Calculated properties

| Formula | Symmetry | System | Theory | Volume per atom [A^3/atom] | measured |
|---|---|---|---|---|---|
| zinc blende Si$_{0.5}$Sn$_{0.5}$ | - | - | GFN1-xTB (tight binding) | 27 | - |
| ZnAl2O4 spinel | Fd-3m | +2.25% uniaxial strain along [111] | rigid-ion Morse (force field) | 9 | unstrained ZnAl2O4 (Fd-3m): volume 9.44 Å³/atom (diffraction) |
| Hf3Zr2N5 | Immm | - | PBE | 12 | - |
| CoCu | P$\bar{6}$m2 | (10$\bar{1}$0) plane strained biaxially by +0.75% | LDA | 11 | - |
| AlCu$_2$InS$_4$ | I$\bar{4}$ | - | PET-OMat-S (machine-learned potential) | 20 | - |
| CGe$_3$Si$_6$Sn$_2$ | Cm | (001) plane strained biaxially by -2.25% | r²SCAN | 20 | - |
| MoN$_2$Nb | P$\bar{6}$m2 | (0001) plane strained biaxially by +1% | PBE | 11 | - |
| SiTi | Cmmm | (001) plane strained biaxially by +3% | PBE | 15 | - |
| KLaO$_6$Zr$_2$ | I$\bar{4}$2m | (001) plane strained biaxially by +1.2% | PBEsol | 14 | - |
| TiGeO4 | P-421m | - | r²SCAN | 10 | - |
| ordered MgS$_{0.875}$Se$_{0.125}$ | P3m1 | - | PBEsol | 23 | - |
| PtCoNi2Ge2Si2 | Pm | -1.5% biaxial strain in the (010) plane | PBEsol | 13 | - |
| wurtzite GaP | - | (11$\bar{2}$0) plane strained biaxially by +4.5% | PBE+D3(BJ) | 22 | unstrained GaP (F-43m): volume 20.24 Å³/atom (diffraction) |
| stannite-type Cu$_2$Se$_4$SnZn | - | (110) plane strained biaxially by -0.8% | MACE-MPA-0 (machine-learned potential) | 24 | unstrained Cu2Se4SnZn (I-42m): volume 22.93 Å³/atom (diffraction) |
| Mn$_2$S$_2$Tl | I4/mmm | - | LDA | 17 | - |
| O$_4$SiZr | I$\bar{4}$m2 | - | MACE-MPA-0 (machine-learned potential) | 12 | O4SiZr (I41/amd): volume 10.86 Å³/atom (diffraction) |
| 4H-Ge | P6$_3$/mmc | - | TPSS | 24 | Ge (Fd-3m): volume 22.64 Å³/atom (298 K, diffraction) |
| VCuO4 | Imma | +2% uniaxial strain along [001] | PET-OMat-S (machine-learned potential) | 12 | - |
| C$_2$Ge$_3$Si$_4$Sn | Cm | -2% [001] uniaxial strain | PET-OMat-S (machine-learned potential) | 17 | - |
| rock-salt MgSe | Fm-3m | -1.2% biaxial strain in the (111) plane | PBE | 21 | - |
| AgAl | P4/mmm | - | PBEsol | 16 | AgAl (R-3m): volume 17.18 Å³/atom (diffraction) |
| Na$_3$P | Fm$\bar{3}$m | - | PW91 | 22 | Na3P (P63/mmc): volume 23.32 Å³/atom (165 K, diffraction) |
| BAlAsBi | R3m | - | PET-OMat-S (machine-learned potential) | 23 | - |
| ordered Cd$_{0.5}$Hg$_{0.5}$Te | P3m1 | (0001) plane strained biaxially by +1.5% | PBEsol | 35 | - |
| Al$_5$Ta | R$\bar{3}$c | - | PET-OMat-S (machine-learned potential) | 16 | - |
| O$_5$SnW | Pmn2$_1$ | - | PBEsol | 14 | - |
| Zr4AlInN2 | P-6m2 | - | r²SCAN | 17 | - |
| anti-CdI2-type OTi$_2$ | P$\bar{3}$m1 | - | GFN1-xTB (tight binding) | 13 | - |
| khatyrkite (Al$_2$Cu) | - | - | optB86b-vdW | 15 | volume 14.96 Å³/atom (diffraction) |
| Cd4S3Se | Amm2 | -1.5% uniaxial strain along [010] | PET-OMat-S (machine-learned potential) | 27 | - |
| C$_8$Si$_7$Zr | P3m1 | - | r²SCAN | 11 | - |
| O$_2$Si | C2 | (001) plane strained biaxially by -2% | Tersoff (force field) | 18 | unstrained O2Si (P3221): volume 13.03 Å³/atom (diffraction) |